Formula & Symmetry & Case & Theory & Volume [Å³/atom] & experiment \\
\hline
fcc Hf & - & - & MACE-MPA-0 (machine-learned potential) & 22.2 & Hf (P63/mmc): volume = 22.35 Å³/atom (diffraction) \\
CuCo₄AlSe₈ & F-43m, No. 216 & -1.5% uniaxial strain along [111] & GGA-PBE & 18.5 & - \\
Pb₂ZrTiO₆ & P4/mmm, No. 123 & at 6 GPa & GGA-PBE & 13.2 & - \\
2H-GaSb & - & - & GGA-PBE & 29.9 & - \\
La₃Y₃TaNbO₁₄ & P1, No. 1 & -1.6% biaxial strain in the (001) plane & SevenNet-0 (machine-learned potential) & 14.1 & - \\
Sn₄Ge₃C₃ & Imm2, No. 44 & - & GGA-PBE & 20.9 & - \\
Zr2N2O & I4/mmm & - & GGA-PBE & 18.0 & - \\
beta-NaFeO2-type ZnGeN₂ & - & +3% biaxial strain in the (001) plane & PBE+D3+U & 11.7 & unstrained ZnGeN2 (Pna21): volume = 11.40 Å³/atom (diffraction) \\
CoCuAl & I4mm, No. 107 & - & GGA-PBEsol & 11.5 & - \\
Fe₄PtNi₃ & I4/mmm, No. 139 & - & EAM (force field) & 11.4 & - \\
Ga2Al3P2As3 & Imm2 & -3% biaxial strain in the (100) plane & GGA-PBE & 21.5 & - \\
Cd₃F₂Br₄ & I4/mmm, No. 139 & at 3 GPa & PET-OMat-S (machine-learned potential) & 28.8 & - \\
L12-ordered Cu₃Ag & - & -2% biaxial strain in the (001) plane & r²SCAN & 12.8 & - \\
Cd₃MnAs₂I₂ & P3m1, No. 156 & spins alternating (0001) planes & GGA-PBEsol & 31.9 & - \\
Fe₃CoNi₈ & P2/m, No. 10 & -1.5% biaxial strain in the (010) plane & LDA & 10.1 & - \\
InAlGe & P6₃/mmc, No. 194 & at 6 GPa & GGA-PBE & 19.6 & - \\
Ag₂Ni₃Sn₂ & Cm, No. 8 & -4.5% biaxial strain in the (010) plane & MACE-MPA-0 (machine-learned potential) & 16.6 & - \\
wurtzite ZnO & P6₃mc, No. 186 & - & PET-MAD-S 1.6 (machine-learned potential) & 11.8 & volume = 11.90 Å³/atom (298 K, diffraction) \\
SnNb₂O₆ & R3, No. 146 & - & MACE-MPA-0 (machine-learned potential) & 14.4 & SnNb2O6 (C2/c): volume = 12.87 Å³/atom (diffraction) \\
ZrTaVSi₆ & P2, No. 3 & - & GGA-PBEsol & 14.4 & - \\
ordered Ta₀.₁₂₅Nb₀.₈₇₅N & Pmm2, No. 25 & +4.5% uniaxial strain along [010] & r²SCAN & 11.0 & - \\
TaNb₂V₂N₅ & R3m, No. 160 & at 4 GPa & MACE-MPA-0 (machine-learned potential) & 9.9 & - \\
A-type La₂O₃ & - & -2.4% biaxial strain in the (0001) plane & MS2 & 15.9 & unstrained La2O3 (Ia-3): volume = 18.62 Å³/atom (diffraction) \\
Y₂CdS₄ thiospinel & - & +1% biaxial strain in the (001) plane & r²SCAN & 25.6 & - \\
Ba₂TiSnO₆ & Amm2, No. 38 & +1.6% uniaxial strain along [001] & GGA-PBEsol & 13.7 & - \\
MoSiC₂ & P-4m2, No. 115 & +2% biaxial strain in the (001) plane & GGA-PBEsol & 11.8 & - \\
Sc₃InB₂N₆ & C2, No. 5 & - & r²SCAN & 12.6 & - \\
MgZn2O3 & Cm & -2% uniaxial strain along [010] & GGA-PBE & 12.2 & - \\
GeBi2Te4 & R3m & - & rev-vdW-DF2 & 32.6 & GeBi2Te4 (R-3m): volume = 29.61 Å³/atom (diffraction) \\
ordered Ge₂.₅Si₀.₅N₄ & I-4, No. 82 & -1% biaxial strain in the (001) plane & PET-OMAD-S (machine-learned potential) & 10.9 & - \\
Ga4Te3Se & P3m1 & +2.25% biaxial strain in the (0001) plane & PET-OMAD-S+D3(BJ) (machine-learned potential) & 27.5 & - \\
Hf₃ZrTi₂N₆ & C2/m, No. 12 & - & PET-OMAD-S (machine-learned potential) & 10.8 & - \\